crystal  symmetry  system  theory  remark  cell volume per atom [Å³ per atom]  experiment
hexagonal Pd2CuAl  P-6m2  at 4 GPa  EAM (force field)  doubtful: it relaxed to a cell whose proportions differ from the given one's by over 8%  14.2  -
cubic BaSrZr2O6  Fm-3m  -  PBEsol  -  14.4  -
InGaAl2N4  Pm  -0.75% uniaxial strain along [100]  PBEsol  -  11.8  -
orthorhombic V2HfTa2C5  Immm  +1.6% biaxial strain in the (010) plane  r2SCAN  -  10.8  -
orthorhombic SrSnO3  Imma  -  rigid-ion Morse (force field)  -  13.4  SrSnO3 (Pnma): volume = 13.13 Å³/atom (diffraction)
monoclinic Ga2AlBSb4  Cm  -  PBEsol  -  25.8  -
cubic SrPbZrTiO6  F-43m  -  PET-OMat-S (machine-learned potential)  -  13.4  -
tetragonal In2PAs  P-4m2  -  GFN1-xTB (tight binding)  -  27.2  -